Crystal  Symmetry  Method  Result  expt.
Fe2TeO6  No. 4  r²SCAN+rVV10  lowest energy among non-FM spin configurations, referenced to FM -219 meV per magnetic atom  -
AlWO4  No. 12  r²SCAN+rVV10  cell volume per atom 9.8 Å³/atom  volume = 9.78 Å³/atom (diffraction)